## Ba2B10O17 in P-1
rev-vdW-DF2 results
ΔEf: -2.70 eV/atom

## D0a NbNi3
DFT-PBE results
ΔEf: -0.32 eV/atom
experiment: formation enthalpy -130 kJ/mol, or -0.33 eV per atom (give or take 0.049, by calorimetry)